Ga7 In1 Se8 (P3m1, trigonal) by PBE+D3(BJ) => average volume per atom 25.0 Å3/atom
Eu3Pd4Ge2Si2 (Immm) by PBE+U => formation energy per atom -0.73 eV atom⁻¹
Ba1 Fe2 O5 Sc1 (P4/nmm, tetragonal) by PBE+U => lattice constant a 5.492 Å, cell length c 7.680 Å
Hg1 Mg1 Se2 (P3m1, trigonal) by MACE-MPA-0 (machine-learned potential) => lowest ω_opt(Γ) (< 0 if imaginary) 40.73 1/cm
N6 Nb5 (P6_3/mcm, hexagonal) by DFT (LDA) => electronic DOS in a window of about ±0.4 eV centered on the Fermi energy 0.292 states/eV per atom
MgZn3Se4 (P3m1), +4.5% biaxial strain in the (0001) plane, other dimensions held by DFT-HSE06 => calculated direct gap Eg,dir 2.031 eV
F3 Sc1 (Fm-3m, cubic) by DFT-PBE => average volume per atom 9.6 Å3/atom; vs experiment: F3 Sc1 (Pm-3m): volume 16.15 Å³/atom (300 K, diffraction)
Nb1 Si8 Ti3 (Pmm2, orthorhombic) by RPBE => average volume per atom 14.8 Å3/atom
Ge1 Hf1 O7 Y2 (Cm, monoclinic), uniaxially strained by +1.6% along [010] by DFT-PBEsol => ΔE vs. the undeformed cell 0.597 meV per atom, uniaxial stress (+ tensile, − compressive) 0.934 GPa
O4 Si1 Sn1 (Cmmm, orthorhombic), (001)-plane biaxial strain: +2.4%, cell clamped out of plane by PET-OMAD-S (machine-learned potential) => lowest ω_opt(Γ) (< 0 if imaginary) 167.2 1/cm
Hf2Se3S3, sheet by PBE+SOC => calculated direct gap Eg,dir 0.633 eV
PdZnAl4 (I422) by DFT-PBE => average volume per atom 16.3 Å3/atom
Ge5 Si2 Sn1 (R3m, rhombohedral), at a pressure of 4.5 GPa by DFT-PBE => average volume per atom 22.9 Å3/atom
Hf1 Se4 Zr1 (R-3m, rhombohedral) by DFT-PBE => electronic DOS in a window of about ±0.2 eV centered on the Fermi energy 0.288 states/eV per atom
Fe1 Ni1 Te2 (P-3m1, trigonal) by DFT (LDA) => electronic DOS in a window of about ±0.2 eV centered on the Fermi energy 0.962 states/eV per atom, mean Fermi velocity ⟨vF⟩ 3.003 10⁵ m/s
Ge1 Si1 W1 (Cm, monoclinic) by rSCAN => electronic DOS in a window of about ±0.2 eV centered on the Fermi energy 0.104 states/eV per atom